First-principles data

With r2SCAN meta-GGA, we obtain for PrPd2Sn (Fm-3m) a volume of 20.8 Å³/atom.
Calculations on LaHCl (P4/nmm) with r2SCAN meta-GGA yield a volume of 19.4 Å³/atom.
With r2SCAN meta-GGA, we obtain for ScHf2N (P63/mmc) a volume of 17.7 Å³/atom.
Calculations on La3Th5P8 (R-3m) with r2SCAN meta-GGA yield a volume of 26.2 Å³/atom.
Calculations on ThIn2 (P6/mmm) with DFT (PBE) yield a volume of 27.2 Å³/atom.
With r2SCAN meta-GGA, we obtain for Na2As2SeS3 (P1) a volume of 24.7 Å³/atom.
Calculations on RbGaBr4 (Pnma) with r2SCAN+rVV10 yield a volume of 34.9 Å³/atom.
Calculations on LaRhH3 (Pm-3m) with r2SCAN meta-GGA yield a volume of 10.9 Å³/atom.
With r2SCAN+rVV10, we obtain for Na2S (P63mc) a volume of 21.1 Å³/atom. In the lab, Na2S (Fm-3m) shows a volume of 23.39 Å³/atom (diffraction).
Calculations on TiAuAl (P63/mmc) with r2SCAN meta-GGA yield a volume of 16.4 Å³/atom.
Calculations on Na2MgSnS4 (I-42m) with r2SCAN meta-GGA yield a volume of 25.9 Å³/atom.
Calculations on CuHf2Te6 (Pm) with r2SCAN+rVV10 yield a volume of 26.8 Å³/atom.
With DFT (PBEsol), we obtain for HfTaPb5Te (P4/nmm) a volume of 27.3 Å³/atom.
With r2SCAN+rVV10, we obtain for lithium tetrafluoroborate (I-4) a volume of 13.2 Å³/atom. In the lab, LiBF4 (P3121) shows a volume of 12.67 Å³/atom (200 K, diffraction).
Calculations on BaMg2Se3 (Cc) with DFT (PBEsol) yield a volume of 28.7 Å³/atom.
Calculations on spinel zinc gallate (Fd-3m) with HSE06 hybrid DFT yield a volume of 10.3 Å³/atom.